First-principles data

1. ZnHgBa2O4 (space group P4/mmm, #123), +2% equibiaxial strain in (001), other strain components zero: DFT-PBE energy relative to the unstrained cell 6.789 meV/atom, mean in-plane stress, positive in tension 2.911 GPa
2. SnPtS3Se, sheet, +6% uniaxial strain along a shortest lattice vector: GLLB-SC calculated band gap 2.1 eV
3. NbTaRb2O6 (space group P4/mmm, #123): HSE06@PBE calculated smallest direct gap 3.661 eV
4. MoSeTe, sheet: DFT-PBE lattice constant a 3.436 Å, mean distance to the nearest neighbour 2.614 Å, height between the outermost atoms 3.483 Å, shortest distance from Mo to its first shell of neighbours 2.559 Å, longest distance from Mo to its first shell of neighbours 2.724 Å
5. FeLiN (space group P63mc, #186), -0.75% [0001] uniaxial strain: DFT-PBEsol (remark: without LO-TO splitting) top optical phonon 751 cm-1
6. Cd2SeSO8 (space group Pm, #6), +2% equibiaxial strain in (001), other strain components zero: DFT-PBE mean electron mass 0.39 m_e
7. SnSi2CGe2 (space group P3m1, #156), +2% equibiaxial strain in (0001), other strain components zero: DFT-HSE06 calculated band gap 0.0 eV
8. layered lithium niobite: DFT-PBE volume 10 Å³/atom; vs observed: volume 9.66 Å³/atom (diffraction)